crystal & space group & theory & Δn & refr. index & expt. \\
\hline
AlN & I-43d & r²SCAN, of the electrons alone, at long wavelengths & 0.000 & 2.227 & AlN (P63mc): refractive index 2.11 (at 1550 nm, 300 K) \\
Ba3AlO4F & I4/mcm & r²SCAN, of the electrons alone, at long wavelengths & 0.013 & 1.871 & - \\
MoTe$_2$ (molybdenum(IV) telluride) & R3m, No. 160 & HSE06+D3, of the electrons alone, at long wavelengths & 0.967 & 4.074 & MoTe2 (2H, P63/mmc): refractive index 4.9 (single crystal, in the basal plane, 77 K, long-wavelength limit, n-type); MoTe2 (P63/mmc): size of the birefringence 1.54 (roughly, negative, for light of 1,550 nm, by spectroscopic ellipsometry, on exfoliated multilayer flakes) \\
Sb$_2$S$_3$ (antimony(III) sulfide) & R$\bar{3}$m, No. 166 & r²SCAN, of the electrons alone, at long wavelengths & 1.257 & 3.978 & Sb2S3 (Pnma): refractive index 3.308 (at 1550 nm, crystalline state, ellipsometry); Sb2S3 (stibnite, Pnma): size of the birefringence 0.37 (single crystal, at 431 nm, difference of two measured principal indices) \\
BaAcGaTiO$_6$ & F$\bar{4}$3m, No. 216 & r²SCANh, of the electrons alone, at long wavelengths & 0.000 & 2.171 & - \\
Mg$_2$Ti$_3$O$_8$ & P1, No. 1 & PBE0, of the electrons alone, at long wavelengths & 0.200 & 2.102 & - \\
Ti3Po2O10 & P-1 & HSE06, of the electrons alone, at long wavelengths & 0.242 & 2.409 & - \\
Sc$_4$Ti$_3$O$_{12}$ & R3m, No. 160 & r²SCAN, of the electrons alone, at long wavelengths & 0.007 & 2.173 & - \\